Crystal; Symmetry; System; Method; Remark; Highest Γ-point phonon frequency [1/cm]; measured
Ga₄PAs₃; P-43m, No. 215; -; PET-OMat-S (machine-learned potential); without LO-TO splitting; 320; -
PbC₁₁; P-6m2, No. 187; -; GFN1-xTB (tight binding); without LO-TO splitting; 2446; -
zinc-blende CdS; -; pressurized to 4 GPa; GGA-PBE; without LO-TO splitting; 245; CdS (F-43m): highest zone-centre phonon = 246 cm⁻¹ (film, 4.1 nm, 100 K, in situ resonant Raman)
Mg3ZnS4; Pm-3m; on the lattice of Mg3ZnSe4; PET-OMat-S (machine-learned potential); without LO-TO splitting; 215; -
rock-salt LaSb; -; -; r²SCAN; without LO-TO splitting; 117; -
SrCd₂Sb₂; P-3m1, No. 164; -; LDA; without LO-TO splitting; 155; -
Ta₄GeC₃; P-43m, No. 215; -; r²SCAN; without LO-TO splitting; 671; -
villiaumite (NaF); -; -; PET-OMat-S (machine-learned potential); without LO-TO splitting; 226; highest zone-centre phonon = 250.5 cm⁻¹
hexagonal ReB₂; -; -1% axial strain in the [1-100] direction; PET-OMat-S (machine-learned potential); without LO-TO splitting; 777; -
anti-Ruddlesden-Popper Sr4Sb2O; I4/mmm; -; GGA-PBE; without LO-TO splitting; 284; -
LaYS₃; P3m1, No. 156; +1% uniaxial deformation along [11-20], cell otherwise fixed; GGA-PBEsol; without LO-TO splitting; 284; -
Al4SbPAs2; Pm; +0.75% uniaxial strain along [001]; GGA-PBEsol; without LO-TO splitting; 399; -
CuGa5Se8; F-43m; on the lattice of CuAl5Se8; r²SCAN; without LO-TO splitting; 263; -
Al3In; I4/mmm; -; LDA; without LO-TO splitting; 250; -
PdF₂; P4₂/mnm, No. 136; in the unit cell of NiF₂; GGA-PBEsol; without LO-TO splitting; 669; -
AgIn; P-6m2, No. 187; -; GGA-PBE; without LO-TO splitting; 142; -
CdSnHg₂Se₄; Pmmm, No. 47; -; PET-MAD-S 1.6 (machine-learned potential); without LO-TO splitting; 150; -
Li₂NaPb; Fm-3m, No. 225; -; MACE-MPA-0 (machine-learned potential); without LO-TO splitting; 274; -
Cu₂AuSn; F-43m, No. 216; -; GGA-PBEsol; without LO-TO splitting; 152; -
LiCoSc₂; Fm-3m, No. 225; in the unit cell of LiRhSc₂; r²SCAN; "doubtful: differences from other cells or methods may come from unequal k-meshes, smearings or other settings; without LO-TO splitting"; 400; -
WSe3; P-421m; -; GGA-PBE; without LO-TO splitting; 345; -
B₂Al₂N₃P; Pmm2, No. 25; -; LDA; without LO-TO splitting; 942; -
Cd3Se2Te; P3m1; +3% biaxial strain in the (0001) plane; r²SCAN; without LO-TO splitting; 184; -
Sn₃Ge₅; P3m1, No. 156; -; GFN1-xTB (tight binding); without LO-TO splitting; 237; -
TiSnS₄; -; atomically thin sheet; GGA-PBE; without LO-TO splitting; 358; -
SiGe; P3m1, No. 156; +3% biaxial strain in (0001), no Poisson relaxation; Tersoff (force field); without LO-TO splitting; 478; Si0.5Ge0.5 (diamond-type random alloy, Fd-3m): highest zone-centre phonon = 490 cm⁻¹ (film, 300 K, Raman scattering)
YSc₂InN₄; P2/m, No. 10; -1% axial strain in the [001] direction; GGA-PBE; without LO-TO splitting; 599; -
TiNbAl2; P3m1; -; PET-MAD-S 1.6 (machine-learned potential); without LO-TO splitting; 375; -
NaAgSe; P4/nmm, No. 129; -; LDA; without LO-TO splitting; 181; -
CuPt-ordered GaAlAs2; R3m; -1.5% uniaxial strain along [0001]; MACE-MPA-0 (machine-learned potential); without LO-TO splitting; 333; -
marcasite-type OsSb₂; -; -2% axial strain in the [100] direction; GGA-PBEsol; without LO-TO splitting; 237; -
SnF₂; Fm-3m, No. 225; -; GGA-PBEsol; without LO-TO splitting; 233; -